tetragonal CaPbRu2O6 [#121] by SevenNet-l3i5 (machine-learned potential) -> average volume per atom 12.3 Å³/atom
tetragonal Ba3Zr2S4Te3 [#107] by PET-OMAD-S (machine-learned potential) -> average volume per atom 30.8 Å³/atom
siegenite (CoNi2S4), +1% biaxial strain parallel to (100) by DFT-LDA -> average volume per atom 13.9 Å³/atom
tetragonal ZrSnS4 [#115], at a pressure of 2 GPa by PET-OMat-S (machine-learned potential) -> average volume per atom 21.5 Å³/atom
CdCuO2 [P4/mmm] by DFT (PBEsol) -> average volume per atom 11.4 Å³/atom
BaSrZrTiO6 [Pmm2] by DFT (PBEsol) -> average volume per atom 13.4 Å³/atom
orthorhombic Ca3GeS [#74], -4.5% uniaxial strain parallel to [010] by r2SCAN+rVV10 -> average volume per atom 27.3 Å³/atom
Zn2SiO4 [I4/mmm] by MACE-MPA-0 (machine-learned potential) -> average volume per atom 9.5 Å³/atom [observed: Zn2SiO4 (R-3): volume 12.42 Å³/atom (diffraction)]
orthorhombic Rb2S (rubidium sulfide) [#62] by SevenNet-l3i5+D3(BJ) (machine-learned potential) -> average volume per atom 34.7 Å³/atom [observed: Rb2S (Fm-3m): volume 37.31 Å³/atom (diffraction)]
PbSi7C8 [P3m1], at 16 GPa by GFN1-xTB (tight binding) -> average volume per atom 11.1 Å³/atom
cubic ZrSiO4 (zirconium silicate) [#216], at a pressure of 5 GPa by DFT (PBE) -> average volume per atom 22.7 Å³/atom [observed: ZrSiO4 (I41/amd) at ambient pressure: volume 10.94 Å³/atom (diffraction)]
monoclinic Ti5SnN6 [#12], +3% biaxial strain parallel to (001) by DFT (PBE) -> average volume per atom 10.6 Å³/atom